Simulation summary

crystal, space group, method, remark, volume [Å³/atom], experimental value
Co-Ag compound Co2Ag, P-3m1, DFT-PBEsol, -, 12.6, -
barium lead strontium oxide (Ba2PbSrO4), Cmmm, DFT-HSE06, -, 19.3, -
β-hafnium, -, DFT-HSE06, -, 22.7, Hf (P63/mmc): volume = 22.38 Å³/atom (diffraction)
ruthenium palladium antimonide (RuPdSb), F-43m, MS-B86bl, -, 18.3, -
BaFeO6I, P312, DFT-r2SCAN, not the ground state, 15.2, -
Ni-Au-Zn compound NiAu2Zn3, P4/mmm, HISS, -, 14.4, -
thortveitite-type scandium pyrogermanate, -, DFT-PBEsol, -, 12.4, -
SrCaIn2Al2Se8, P422, DFT-HSE06, -, 28.0, -
PbCd3Se2Te2, Pmm2, DFT-HSE06, -, 34.7, -
Al4NPAs2, I-42m, DFT-r2SCAN, -, 18.3, -
Ir2Rh3, P21/m, DFT-PBEsol, -, 13.7, -
Pt-Ni-Cu-Al compound Pt2NiCuAl6, P3m1, DFT-PBEsol, -, 15.0, -